Q: What does HSE give for CuPt-ordered In₂AsP?
A: The calculated least direct gap is 0.76 eV and the calculated band gap with spin-orbit coupling is 0.66 eV.

Q: What does r2SCAN+rVV10 give for In₈Al₄SbAs₁₁ (No. 6)?
A: The density is 5.12 g/cm³, the energy above competing phases is 19 meV/atom and the cohesive energy is 3.44 eV/atom.

Task: estimate the r²SCAN result for a (001)-oriented Os₂GeSi surface (No. 4) (remark: may be polar).
Answer: surface energy 2.10 J/m2

Q: What does DD-r2SCANH with spin-orbit coupling give for BeGaAsTe (No. 17)?
A: The excess of the least direct gap over the band gap by DD-r2SCANH is 0.02 eV.

Q: What does r²SCAN give for the (211) surface of B2 MgTl (Pm-3m)?
A: The work function is 3.73 eV.

Task: estimate the r²SCAN result for the manganese molybdenum nitride Mn₃MoN₄ (No. 121).
Answer: net moment 0.00 μB/atom

Q: What does derived from HSE06, and from the study of doping limits (r2SCAN+rVV10, against HSE06's band edges) give for LiZnGeVN₄ (No. 82)?
A: The span between the two doping limits is 0.59 eV.

Q: What does r²SCAN give for a (211)-oriented C15 HfW₂ surface (No. 227)?
A: The surface energy is 3.36 J/m2.

Q: What does r²SCAN give for GdAl₂₃TiSi₅O₄₈ (No. 6)?
A: The density is 3.81 g/cm³ and the cohesive energy is 6.42 eV/atom.

Task: estimate the r²SCAN result for Ca₃Si₄B₁₂ (No. 65) (element: Si).
Answer: surface energy of the lowest termination of the easiest face 1.02 J/m²

Q: What does r2SCAN+U give for the copper beryllium aluminum oxide CuBe₂AlO₄ (No. 164)?
A: The bulk modulus is 204 GPa.

Task: estimate the r²SCAN result for the gadolinium lutetium molybdenum oxide GdLu₇Mo₁₂O₄₈ (No. 1) (remark: the magnetic order is undecided).
Answer: largest atomic moment 6.85 μB, magnetisation 0.07 T and lead of parallel spins over the best other order 0.0 meV per magnetic atom

Q: What does r²SCAN give for a (001)-oriented NdYB₂N₄ surface (No. 5)?
A: The surface energy is 1.55 J/m2.

Q: What does HSE give for CuMgAlS3 (C2221)?
A: The energy of formation is -1.13 eV/atom.

Task: estimate the r²SCAN result for the thorium aluminum carbide Th₂AlC (No. 194).
Answer: energy of formation -0.23 eV/atom

Task: estimate the HSE result for RhBO3 (Pnma).
Answer: calculated band gap 2.59 eV

Task: estimate the r2SCAN+rVV10 result for spinel ZnGa₂O₄.
Answer: net moment 0.00 μB/atom

Q: What does r²SCAN give for Co5Al3Ge2 (R-3m)?
A: The density is 7.49 g/cm³, the energy above competing phases is 50 meV/atom, the cohesive energy is 4.53 eV/atom and the states at Fermi level is 0.29 per eV per atom.

Task: estimate the HSE result for the calcium lead oxide Ca₃PbO (No. 194).
Answer: calculated band gap 0.78 eV

Q: What does r²SCAN give for the (001) surface of Mn5FeCo6 (Cmmm)?
A: The surface energy is 2.26 J/m2.

Q: What does HSE give for the zinc beryllium selenide ZnBe₃Se₄ (No. 6)?
A: The complexity factor of the holes in HSE06 is 1.1, the hole mass in HSE06, in the lightest direction is 0.29 mₑ, the hole mass in HSE06, in the heaviest direction is 1.28 mₑ, the least vertical distance from the holes' band to the next, near its edge, in HSE06 is 0.13 eV, the assured complexity factor of the holes in HSE06 is 1.1 and the assured density-of-states mass of the holes in HSE06 is 0.59 mₑ.

Task: estimate the HSE result for m-HfO₂.
Answer: calculated least direct gap 5.77 eV and calculated band gap with spin-orbit coupling 5.69 eV
Experiment gives HfO2 (P21/c) a smallest direct gap of 5.61 eV (monoclinic, powder, 300 K, diffuse reflectance) and a band gap of 5.9 eV.

Task: estimate the r²SCAN result for the copper aluminum selenide Cu₆Al₁₉Se₃₂ (No. 111).
Answer: shear modulus 26 GPa and Young's modulus 66 GPa

Q: What does r2SCAN+rVV10 give for the potassium beryllium aluminum telluride KBeAlTe₃ (No. 15)?
A: The bulk modulus is 30 GPa.